At the DFT-r2SCAN level, MoMn2C (Cmcm) shows a magnetic moment of 0.00 μB per atom.
According to DFT-r2SCAN, Rb6Ba4Ni5Ir5O30 (R-3m) has a magnetic moment of 0.10 μB per atom.
According to DFT-r2SCAN, BaAl2S4 (I422) has a density of 2.94 g/cm³, an energy above competing phases of 12 meV/atom and a cohesive energy of 4.73 eV/atom.
At the r2SCAN+U+rVV10 level, HoCoFeCl7 (P-1) (remark: 4f moments left out; the magnetic order is undecided) shows a largest atomic moment of 3.60 μB, a magnetisation of 0.31 T and a lead of parallel spins over the best other order of 0.0 meV per magnetic atom.
According to PET-OMat, harmonic, on a structure that the potential relaxed and DFT didn't, BaMnSc2S5 (Pnnm) has a lowest optical phonon at Γ (negative if imaginary) by a learned potential of 41 cm⁻¹, a highest phonon at Γ without the LO shift by a learned potential of 363 cm⁻¹, a lowest phonon among the waves that double the cell (negative if imaginary) by a learned potential of 28 cm⁻¹, a most imaginary phonon (negative, or 0 if there is none) by a learned potential of 0 cm⁻¹, a top of the phonon spectrum by a learned potential of 365 cm⁻¹ and a mean phonon frequency by a learned potential of 189 cm⁻¹.
At the DFT-HSE06 level, SrB2O3(OH)2 (P31m) shows a computed least direct gap of 8.90 eV.
According to DFT-r2SCAN, LiSi2O3N (Pc) has a shear modulus of 57 GPa and a Young's modulus of 132 GPa.
According to DFT-r2SCAN, La2NbAg (R-3m) has a volume of 26.0 Å³ per atom.
At the DFT-r2SCAN level, Pt4Si (Pmma) shows a density of 17.44 g/cm³, an energy above competing phases of 1 meV/atom, a cohesive energy of 5.96 eV/atom and a states at Fermi level of 0.61 per eV per atom.
According to DFT-r2SCAN, Li4Mn4CN2S (P4/mmm) has a volume of 11.5 Å³ per atom.
At the DFT-r2SCAN level, Mn3Ni2N (P4_132) shows a bulk modulus of 150 GPa.
At the DFT-r2SCAN level, Cs10Ge4MoS16 (Cm) shows a magnetic moment of 0.00 μB per atom.
At the DFT-r2SCAN level, the ordered Mg0.25Zn0.75Se (110) surface (Pmn2_1) shows an ionization energy of 6.33 eV.
According to DFT-r2SCAN, Ca3Ag4Si3 (P2_1/c) has a magnetic moment of 0.00 μB per atom.
At the r2SCAN+DMFT at 600 K with J = 0.95 eV and a fixed double counting, paramagnetic level, TaVFe4 (F-43m) (j: 0.95, double counting: fixed, bands: r2scan, kelvin: 600) shows a paramagnet's gap by DMFT of 0.0 eV, a paramagnet's largest lasting local moment along one axis by DMFT of 1.19 μB and a largest instantaneous local moment along one axis by DMFT of 2.43 μB.
According to DFT-r2SCAN, Ba6SrBr14 (R-3) has a volume of 37.8 Å³ per atom.
According to DFT-r2SCAN, TaV2In (F-43m) has a largest atomic moment of 2.01 μB, a magnetisation of 0.01 T and a size of the spin polarisation at Fermi level of 21 %.
At the DFT-r2SCAN level, TaMn7Ni8As8 (Pm) shows a volume of 13.8 Å³ per atom.
According to DFT-r2SCAN, Mn2Co5Sb (Amm2) has a density of 8.65 g/cm³, an energy above competing phases of 68 meV/atom, a cohesive energy of 4.15 eV/atom and a states at Fermi level of 0.41 per eV per atom.
At the DFT-r2SCAN level, CsCl-type TiCo (no spin) shows a formation energy of -0.25 eV per atom. Experiment gives TiCo (Pm-3m) a formation enthalpy of -82.6 kJ/mol (298 K, direct synthesis calorimetry).
At the DFT-PBEsol level, Nb4MoAs4 (I4/m) shows a shear modulus of 75 GPa and a Young's modulus of 188 GPa.
According to r2SCAN linear response, Mn2N3 (P-3m1) (transition: Néel) has a mean-field Néel temperature by linear response of 668 K.
At the r2SCAN+rVV10 level, Cr2S3 (R-3c) shows a largest atomic moment of 2.77 μB, a magnetisation of 0.83 T and a lead of parallel spins over the best other order of 20.9 meV per magnetic atom. As measured, Cr2S3 (β, R-3) has an ordered moment of 1.82 μB (for Cr, 4.2 K, Cr III site).
At the DFT-r2SCAN level, Sr3Mo2Al3 (Cmcm) shows a density of 4.12 g/cm³, an energy above competing phases of 460 meV/atom, a cohesive energy of 3.21 eV/atom and a states at Fermi level of 0.46 per eV per atom.